First-principles data

Experimentally, ZrN (Fm-3m) has a bulk modulus of 248 GPa. Calculations on rock-salt zirconium(III) nitride (space group Fm-3m) with a learned potential, Reuss's bound at 300 K, on a structure that the potential relaxed and DFT didn't yield a Reuss bulk modulus at 300 K by a learned potential of 265.1 GPa.
With a learned potential, Reuss's bound at 300 K, on a structure that the potential relaxed and DFT didn't, we obtain for Ti2S (space group Pnnm) a Reuss bulk modulus at 300 K by a learned potential of 145.9 GPa.
With a learned potential, Reuss's bound at 300 K, on a structure that the potential relaxed and DFT didn't, we obtain for Zn3Te2Se (space group Cc) a Reuss bulk modulus at 300 K by a learned potential of 56.0 GPa.
Calculations on Sc4As3Se (space group Cmmm) with a learned potential, Reuss's bound at 300 K, on a structure that the potential relaxed and DFT didn't yield a Reuss bulk modulus at 300 K by a learned potential of 92.4 GPa.